Calculated properties

We ran PET-MAD-S 1.6+D3(BJ) (machine-learned potential) on CuPt-ordered Ga0.5Al0.5As (remark: without LO-TO splitting) and found that its top optical phonon is 369 cm-1.
We ran CHGNet 0.3.0 (machine-learned potential) on AlB2-type TiB2 (space group P6/mmm) (at 16 GPa) (remark: without LO-TO splitting) and found that its top optical phonon is 646 cm-1.
We ran r²SCAN on a nanosheet of platinum(IV) selenide (PtSe2) (remark: without LO-TO splitting) and found that its top optical phonon is 232 cm-1.
We ran GGA-PBE on sulvanite-type copper tantalum sulfide (space group P-43m) (remark: without LO-TO splitting) and found that its top optical phonon is 409 cm-1. When Cu3TaS4 (P-43m) is measured, the highest zone-centre phonon is 413 cm⁻¹ (nanostructure, Raman).
We ran PET-OMAD-S (machine-learned potential) on KCuH3 (space group I4/mcm) (biaxially strained by +3% in the (001) plane) (remark: without LO-TO splitting) and found that its top optical phonon is 1617 cm-1.
We ran PBE+D3(BJ) on ordered MoSe0.5Te1.5 (space group P3m1) (remark: without LO-TO splitting) and found that its top optical phonon is 315 cm-1.
When ordered YSc0.5In0.5N2 (space group R3m) (ε_biax = -4.5% in the (0001) plane, all other strains zero) is calculated with GGA-PBEsol (remark: without LO-TO splitting), the top optical phonon is 654 cm-1.
We ran PBE+D3(BJ) on diindium trisulfide (In2S3) (space group R-3m) (remark: without LO-TO splitting) and found that its top optical phonon is 288 cm-1. Experiment gives In2S3 (tetragonal defect spinel, I41/amd) a highest zone-centre phonon of 367 cm⁻¹ (Raman scattering).
When HfMoN2 (space group P-3m1) is calculated with SevenNet-0 (machine-learned potential) (remark: without LO-TO splitting), the top optical phonon is 656 cm-1.
We ran r2SCAN+D3(BJ) on protactinium(V) oxybromide (PaOBr3) (space group C2/m) (strained +3.6% in shear between [100] and [010]) (remark: without LO-TO splitting) and found that its top optical phonon is 579 cm-1.
When W2Ni (space group I4/mmm) is calculated with PET-OMat-S (machine-learned potential) (remark: without LO-TO splitting), the top optical phonon is 177 cm-1.
When ScIn3C3 (space group P-6m2) is calculated with LDA (remark: without LO-TO splitting), the top optical phonon is 535 cm-1.